Computed values

When KCuZrS3 (Cmcm) is measured, the optical gap is 1.4 eV (at an unstated temperature, by diffuse reflectance, on a powder). When KCuZrS3 [Cmcm, no. 63] is calculated with DFT (r2SCAN), the calculated minimum vertical gap between the valence and conduction bands is 0.86 eV.
When CsK3 [P6_3/mmc, no. 194] is calculated with r2SCAN+rVV10, the mean atomic volume is 85.3 A^3/atom.
We ran DFT (r2SCAN) on Hf8BC7 [Fm-3m] (no spin) and found that its formation energy per atom is -1.00 eV atom⁻¹.
When Zr2Sb2H [P-4m2, no. 115] is calculated with r2SCAN+rVV10, the mass density is 7.44 g/cm^3, the signed distance to the hull of all other phases (positive above) is 126 meV/atom, the cohesive energy per atom is 4.65 eV atom⁻¹ and the D(E_F) is 0.34 per eV per atom.
We ran DFT (r2SCAN) on a (010) slab of TiWB [Cmcm, no. 63] and found that its surface energy is 3.07 J/m².
When ZrMoN [P4/nmm, no. 129] is calculated with r2SCAN+rVV10, the mean atomic volume is 13.4 A^3/atom.
When the (3-2-12) surface of Li12Ag6In [R-3] is calculated with DFT (r2SCAN), the surface energy is 0.70 J/m².
When Ir3Zn8 [C2/m, no. 12] is calculated with DFT (r2SCAN), the formation energy per atom is -0.24 eV atom⁻¹.
We ran r2SCAN+rVV10 on CrB-type HfAl [Cmcm, no. 63] and found that its net magnetic moment μ is 0.00 μB per atom.
We ran DFT (r2SCAN) on the (0001) surface of ScTiNi2Sn2 [R3m] (no spin) and found that its surface energy is 1.47 J/m².
When Zn2SnGeAs4 [I-4, no. 82] is calculated with HSE06 with spin-orbit coupling where it matters, averaged at 300 K, over all directions, the average effective mass of holes with the HSE06 hybrid functional is 0.38 mₑ.
When a neutral Ge vacancy in TlGeI3 [Pnma] (Ge-rich) is calculated with r2SCAN+rVV10, the formation energy is 1.59 eV.
We ran DFT (r2SCAN) on Ir7Pt [Fm-3m, no. 225] and found that its bulk modulus B_0 is 365 GPa.
When a (2-1-12) slab of CaSiTeO6 [P312, no. 149] is calculated with DFT (r2SCAN), the surface energy is 1.19 J/m².
When Ti8Si [I4/mmm, no. 139] is calculated with DFT (r2SCAN), the formation energy per atom is -0.16 eV atom⁻¹.
We ran DFT (r2SCAN) on DyCoGa [Pnma, no. 62] (remark: 4f moments left out) and found that its site magnetic moment (max.) is 1.42 Bohr magnetons, its volume magnetization μ_0M is 0.00 T, its spin polarization ratio at the Fermi energy (absolute value) is 0.00 % and its energy advantage of parallel spin alignment over the best alternative arrangement is -93 meV per magnetic atom.